Computed values

C16H20MnN2O18 in P-1, #2 / r2SCAN+U+rVV10 / magnetization M: 0.09 Bohr magnetons per atom
CaMg2Pd9 in P4/mmm / DFT (r2SCAN) / average net Bader charge per Ca atom: 1.33 e / average net Bader charge per Mg atom: 1.62 e / average net Bader charge per Pd atom: -0.51 e
Cs9Tl4O3 in I23, #197 / DFT (r2SCAN) / fractional change in magnetic moment per fractional change in volume: -0.03 / bulk modulus (K): 11.3 GPa
CsLi2Sb in Pmmn / hybrid DFT (HSE06) / calculated band gap: 1.45 eV
ScInWO6 in P-31c, #163 / r2SCAN shifted to the HSE06 gap / real part of the refractive index at 589 nm with the electric field perpendicular to c: 2.29 / real part of the refractive index for E ∥ c at 589 nm: 2.17
YSc2AlN in P4/mmm, #123 / DFT (r2SCAN) / optical reflectivity R at 450 nm: 52 % / optical reflectivity R at 550 nm: 53 % / optical reflectivity R at 633 nm: 53 % / optical reflectivity R at 650 nm: 52 %
AcPtSn2 in Cmcm, #63 / DFT (r2SCAN) / density of states at the Fermi level with spin-orbit coupling: 0.38 per eV per atom
NH4Fe(HAsO4)2 in P-1, #2 / r2SCAN+U / cell volume per atom: 9.9 A^3/atom; vs lab value: volume = 10.08 Å³/atom (298 K, diffraction)
HfTiAgAu in P4mm, #99 / DFT (r2SCAN) / average net Bader charge per Hf atom: 0.92 e / average net Bader charge per Ti atom: 0.90 e / average net Bader charge per Ag atom: -0.64 e / average net Bader charge per Au atom: -1.18 e
Zr3Rh4P4 in Immm, #71 / DFT (r2SCAN) / per-atom electron population of the occupied Zr(4d) states: 3.1 / occupied Zr 4d band center relative to the Fermi level: -3.30 eV / per-atom electron population of the occupied Rh(4d) states: 8.2 / occupied Rh 4d band center relative to the Fermi level: -3.63 eV / per-atom electron population of the occupied P(3p) states: 3.6 / occupied P 3p band center relative to the Fermi level: -5.28 eV
Y2ScZn in Imm2, #44 / DFT (r2SCAN) / bulk modulus K: 53 GPa
Th4PdPt3 in Pmm2, #25 / DFT (r2SCAN) / ⟨V_Bader⟩(Th): 22.5 Å3 / ⟨V_Bader⟩(Pd): 25.0 Å3 / ⟨V_Bader⟩(Pt): 27.4 Å3
NdCu2Ge2 in I4/mmm, #139 / DFT (r2SCAN) / optical reflectivity R at 450 nm: 50 % / optical reflectivity R at 550 nm: 47 % / optical reflectivity R at 633 nm: 52 % / optical reflectivity R at 650 nm: 53 %
CuS6Br2 in P-1, #2 / r2SCAN+rVV10 / energy above the hull (EAH): 31 meV atom⁻¹ / cohesive energy per atom: 2.95 eV atom⁻¹ / crystal density: 3.40 g cm⁻³
Eu3Co2In15 in P4/mbm, #127 / DFT (r2SCAN) / dNN(Co–In): 2.52 Å / distance between nearest indium atoms: 3.07 Å / dNN(Eu–In): 3.27 Å
Y4GaCBi in Cmcm / DFT (r2SCAN) / density of states at the Fermi level with spin-orbit coupling: 0.12 per eV per atom
Ta4CuGe in I422, #97 / DFT (r2SCAN) / density of states at the Fermi level with spin-orbit coupling: 0.54 per eV per atom
Tl6PoO6 in R-3, #148 / DFT (r2SCAN) / principal component of the electric field gradient at the thallium site: 21.8 ×10²¹ V/m² / quadrupole asymmetry parameter for thallium: 0.86 / principal component of the electric field gradient at the polonium site: 2.03 ×10²¹ V/m² / quadrupole asymmetry parameter for polonium: 0.00 / principal component of the electric field gradient at the oxygen site: 10.3 ×10²¹ V/m² / quadrupole asymmetry parameter for oxygen: 0.11
GaSn4Sb5 in R3m / r2SCAN+rVV10 / crystal density: 5.10 g cm⁻³
CaTi2O4-type MgCr2O4 / r2SCAN+U / shear modulus: 105 GPa / Young's modulus: 268 GPa / Poisson ratio: 0.28 / crystal density: 4.87 g cm⁻³ / bulk modulus (K): 202 GPa / universal elastic anisotropy (AU): 1.2; vs lab value: bulk modulus = 185.4 GPa (with its pressure derivative fixed at 4, by x-ray diffraction under pressure); MgCr2O4 (magnesiochromite (spinel), Fd-3m): density = 4.39 g/cm³
Hf4Ta2Al3C3 in C2/c / DFT (r2SCAN) / per-atom electron population of the occupied Hf(5d) states: 3.0 / occupied Hf 5d band center relative to the Fermi level: -2.88 eV / per-atom electron population of the occupied Ta(5d) states: 3.8 / occupied Ta 5d band center relative to the Fermi level: -3.03 eV / per-atom electron population of the occupied Al(3p) states: 2.3 / occupied Al 3p band center relative to the Fermi level: -2.69 eV
FrSb(AsO4)2 in P-3, #147 / DFT (r2SCAN) / per-atom electron population of the occupied Sb(5s) states: 0.7 / centroid of the occupied Sb 5s PDOS (E_VBM = 0): -9.13 eV / per-atom electron population of the occupied Sb(5p) states: 1.1 / centroid of the occupied Sb 5p PDOS (E_VBM = 0): -5.80 eV / per-atom electron population of the occupied As(4s) states: 0.5 / centroid of the occupied As 4s PDOS (E_VBM = 0): -8.49 eV
Tl3Ce3GeS8 in R-3m, #166 / r2SCAN+rVV10 / absolute value of the spin moment μS at the Ce site (SOC included): 0.38 μ_B / total spin mag. moment incl. SO coupling: 0.95 μB per formula unit
KPSeS2 in Immm, #71 / r2SCAN+rVV10 / cell volume per atom: 26.4 A^3/atom